Computed values

[DFT-PBEsol] orthorhombic BaCeO3 [Pnma]: calculated bandgap energy = 2.2 eV; vs measured: band gap 3.2 eV (perovskite)
[non-SCC DFTB+LJ (tight binding)] c-BN, (110)-oriented surface, 16.6 Å film: calculated bandgap energy = 3.7 eV; vs measured: bulk BN (cubic, F-43m): band gap 6.4 eV
[r²SCAN+rVV10] 6H-CdI2 [P-3m1], nanosheet, 1 layer: calculated bandgap energy = 2.9 eV; vs measured: bulk CdI2 (phase not stated): band gap 3.5 eV
[PBE+D3(BJ)] CsAgCl2 [P4/mmm]: calculated bandgap energy = 1.6 eV; vs measured: CsAgCl2 (Cmcm): optical gap 4.38 eV (powder, indirect, microcrystals grown with NaCl additive (Na/Ag = 0.5), Tauc plot)
[DFT-PBEsol] EuGe2-type CaSi2 [P-3m1], (11-20)-oriented surface, 5.8 Å film: calculated bandgap energy = 0.0 eV; vs measured: bulk CaSi2 (3-layer polytype, R-3m): band gap 0 eV (metallic, no gap)
[PBE+D3(BJ)] WSTe [Cm], sheet, 2 layers: calculated bandgap energy = 1.0 eV
[HSE06@PBE] monoclinic InSe, nanosheet, 2 layers: calculated bandgap energy = 2.1 eV; vs measured: InSe (gamma, layered, R3m): optical gap 1.48 eV (few layers, 5 layers, 300 K, photoluminescence)
[HSEsol] diamond-cubic Ge [Fd-3m], (111)-oriented surface, 10.0 Å film, hydrogen-capped: calculated bandgap energy = 1.0 eV
[PBE+D3(BJ)] chalcopyrite ZnSnP2 [I-42d], (110)-oriented surface, 7.9 Å film: calculated bandgap energy = 0.7 eV; vs measured: bulk ZnSnP2 (chalcopyrite, I-42d): band gap 1.45 eV
[DFT-PBEsol] tetragonal CoNiIn2 [P4/mmm], (110)-oriented surface, 4.4 Å film: calculated bandgap energy = 0.0 eV
[DFT-HSE06] BaSnPCl, nanosheet: calculated bandgap energy = 1.8 eV
[DFT-PBEsol] GaAs [R-3m], (0001) surface, 13.3 Å film: calculated bandgap energy = 0.0 eV; vs measured: bulk GaAs (F-43m): band gap 1.35 eV (direct)